DFT results

Task: estimate the r2SCAN result for YRh2 (space group Fd-3m).
Answer: mean atomic volume 17.6 A^3/atom
Experiment gives it a volume of 17.49 Å³/atom (diffraction).